Computed values

We ran HSE06@PBE on a (11-20) slab of LuRbSe2 (space group R-3m, #166) (4.2 Å film) and found that its theoretical E_g^dir is 3.418 eV.
When a sheet of 3R-MoSSe (space group R3m) (2 layers) is calculated with DFT (LDA), the theoretical E_g^dir is 1.175 eV.
We ran PBE+D3 on InBi2SbS6 (space group Cm, #8) and found that its theoretical E_g^dir is 0.895 eV.
When Sb4S3Se3 (space group Pmn21) is calculated with PBE0@PBE, the theoretical E_g^dir is 2.295 eV. As measured, Sb4S3Se3 (alloy, Pnma) has a band gap of 1.33 eV (nanostructure, optical absorption).
We ran HSE06@PBE on an isolated sheet of orthorhombic germanium selenide (3 layers) and found that its theoretical E_g^dir is 1.400 eV. As measured, GeSe (Pnma) has a smallest direct gap of 1.52 eV (nanostructure, 4 layers, diffuse reflectance).
We ran HSE06@PBE on the (010) surface of HfZrO4 (space group Pc) (15.1 Å film) and found that its theoretical E_g^dir is 5.346 eV.
We ran HSE03 on the (010) surface of SnGeO4 (space group P21/c) (7.0 Å film) and found that its theoretical E_g^dir is 3.083 eV.
We ran HSE06@PBE on WSeTe (space group P-3m1, #164) and found that its theoretical E_g^dir is 1.742 eV.
When a (010) slab of Zn2SSe (space group Cm, #8) (7.8 Å film) is calculated with DFT-PBEsol, the theoretical E_g^dir is 2.176 eV.
When a (11-20) slab of Zn3CdO4 (space group P3m1, #156) (8.4 Å film) is calculated with PBE0+D3(BJ)-ATM, the theoretical E_g^dir is 3.113 eV. In the lab, Zn3CdO4 (alloy, P63mc) shows a band gap of 2.46 eV (film, near-band-edge luminescence).
We ran HSE06@PBE on Ge2SSe (space group P21/m) and found that its theoretical E_g^dir is 1.628 eV. Measurements on Ge2SSe (alloy, Pnma) find a smallest direct gap of 1.38 eV (polarised absorption and photoreflectance).
We ran HSE06@PBE on a (010) slab of Ta2O5 (tantalum pentoxide) (space group Pmmn, #59) (19.5 Å film) and found that its theoretical E_g^dir is 3.925 eV. As measured, bulk Ta2O5 (Amm2) has a band gap of 4.0 eV (powder, diffuse reflectance).
When a (010) slab of orthorhombic cadmium stannate (10.1 Å film) is calculated with DFT-PBE, the theoretical E_g^dir is 0.665 eV.
When an isolated sheet of Ge2Sb2Se5 (space group P-3m1, #164) (2 layers) is calculated with HSE06@PBE, the theoretical E_g^dir is 0.535 eV.
When a (11-20) slab of SiGe (space group R-3m, #166) (7.9 Å film, hydrogen-capped) is calculated with DFT-PBE, the theoretical E_g^dir is 1.261 eV.
We ran SCAN on a (11-20) slab of Al2BAs3 (space group P3m1, #156) (7.7 Å film) and found that its theoretical E_g^dir is 1.169 eV.
We ran DFT (LDA) on rutile-type zirconia and found that its theoretical E_g^dir is 3.554 eV. In the lab, ZrO2 (monoclinic, P21/c) shows a smallest direct gap of 5.3 eV (electron energy loss spectroscopy).
When a (0001) slab of GaInO3 (space group R-3, #148) (4.7 Å film) is calculated with DFT-PBEsol, the theoretical E_g^dir is 1.428 eV. Measurements on bulk GaInO3 (β-Ga2O3 type, C2/m) find a band gap of 3.3 eV (approximate).
We ran HSE06@PBE on a (010) slab of tsumgallite (HGaO2) (4.5 Å film) and found that its theoretical E_g^dir is 4.658 eV. In the lab, HGaO2 (α, Pnma) shows an optical gap of 5.27 eV (direct allowed transition, sol-gel dip-coated film on quartz, UV-VIS absorption).
We ran DFT-PBEsol on Sc2InBN4 (space group Cm, #8) and found that its theoretical E_g^dir is 0.972 eV.
When a (100) film of In2AlN3 (about 10 Å thick (on the ordered crystal's own axes)) is calculated with HSE06@PBE, the theoretical E_g^dir is 1.789 eV.
When a (010) slab of HfSr2O4 (space group Pbam, #55) (10.3 Å film) is calculated with PBE0@PBE, the theoretical E_g^dir is 5.063 eV.
When a (001) slab of NaCl-type cesium iodide (7.6 Å film) is calculated with HSE06@PBE, the theoretical E_g^dir is 4.885 eV. In experiments on bulk CsI (Pm-3m), the band gap is 6.2 eV.
We ran DFT-PBEsol on a (11-20) slab of ZnCdSSe (space group R3m, #160) (6.1 Å film) and found that its theoretical E_g^dir is 1.825 eV. When Cd0.5Zn0.5S0.5Se0.5 (wurtzite, P63mc) is measured, the band gap is 2.45 eV (film, 300 K, optical transmission).